Au3Ca2Si in R-3m / HISS (remark: without LO-TO splitting) / highest Γ-point phonon frequency: 225 cm-1
ZnCuSr2 in R3m / PET-OMat-S (machine-learned potential) / heat of formation: -0.17 eV/atom
Au2S in Pn-3m, at 1 GPa / DFT-PBEsol / B0: 87 GPa [experiment: Au2S (cubic cuprite-type, Pn-3m) at ambient pressure: bulk modulus = 16.4 GPa (powder, 300 K, diamond-anvil cell synchrotron XRD)]
Ni4Pt2PdCoGe2Si2 in I4mm / MACE-MPA-0 (machine-learned potential) / aggregate shear-wave velocity VS: 1.855 km s⁻¹ / Debye temperature ΘD from the average sound velocity: 266.0 K
Cd3HgMg2S3Te3 in P31m / hybrid DFT (HSE06) / calculated band gap: 1.20 eV
InMn2AgTe4 in I-42m, -1.5% biaxial strain in the (001) plane / MACE-MPA-0+D3(BJ) (machine-learned potential) / ΔE vs. the undeformed cell: 1.544 meV atom⁻¹ / average in-plane stress (tensile positive): -0.529 GPa
WC-type WN, +1.5% shear strain between [0001] and [1-100] / hybrid DFT (HSE06) / wavenumber of the lowest-lying optical phonon at the Brillouin zone centre (negative if imaginary): 470.4 cm-1
K4PdPtH4 in Cmmm / DFT-PBEsol / GH: 10.80 GPa / Hill-averaged Young's modulus: 27.34 GPa / polycrystalline Poisson's ratio ν (Hill average): 0.266 / speed of sound (longitudinal, polycrystalline): 2.970 km s⁻¹ / aggregate shear-wave velocity VS: 1.677 km s⁻¹
Ga3Ru2Sr in P6/mmm, on the lattice of CaRu2Ga3 / MS2 / DOS within ~0.2 eV of EF: 0.776 states/eV per atom
ZnY2GeO6 in R3 / DFT (r2SCAN) / electron effective mass: 0.48 m_e
CaSr3K2Rb2P4 in Fmm2 / MACE-MPA-0+D3(BJ) (machine-learned potential) / GH: 9.97 GPa / Hill-averaged Young's modulus: 26.37 GPa / polycrystalline Poisson's ratio ν (Hill average): 0.323 / speed of sound (longitudinal, polycrystalline): 3.685 km s⁻¹ / aggregate shear-wave velocity VS: 1.886 km s⁻¹ / Debye temperature ΘD from the average sound velocity: 195.4 K
Al4CdRu3 in Pmmm / hybrid DFT (HSE06) / calculated band gap: 0.00 eV
MgHg2Zn5Se8 in P3m1 / TASK / harmonic mean of the directional hole effective masses: 0.420 m_e
Al4CN2O in I-42m / B1WC / calculated band gap: 3.01 eV
BaSr4N2O2 in C2/m / DFT (r2SCAN) / cell volume per atom: 21.7 Å³/atom
Ta4SbC2As in P-6m2 / hybrid DFT (HSE06) / cell volume per atom: 14.8 Å³/atom
BiAgCs2Cl6 double perovskite in Fm-3m, -1.6% biaxial strain in the (001) plane / mBEEF / cell volume per atom: 32.4 Å³/atom [experiment: unstrained BiAgCs2Cl6 (Fm-3m): volume = 31.43 Å³/atom (293 K, diffraction)]
Ga3AsS2 in Immm / DFT (LDA) (remark: doubtful: it includes the strain energy of another functional's geometry) / heat of formation: -0.41 eV/atom
In5Sb3Te3 in Pmm2 / HISS / cell volume per atom: 35.9 Å³/atom
ZnCa4Se5 in R-3m / MACE-MPA-0 (machine-learned potential) / B0: 50 GPa
Fr2Tl2IBr3 in Pm / DFT-PBEsol / aggregate shear-wave velocity VS: 1.000 km s⁻¹ / Debye temperature ΘD from the average sound velocity: 94.97 K
SnFeMnV in F-43m / HISS (remark: doubtful) / calculated smallest direct gap: 2.134 eV
InWZr2 in P4/mmm / hybrid DFT (HSE06) / heat of formation: -0.18 eV/atom
Al4P2AsSb in Pmm2, at 1 GPa / DFT-PBEsol / wavenumber of the lowest-lying optical phonon at the Brillouin zone centre (negative if imaginary): 65.53 cm-1 / mean κ_lat (T = 300 K): 28.02 W m-1 K-1 / directionally averaged lattice thermal conductivity at room temperature without isotope scattering: 28.39 W m-1 K-1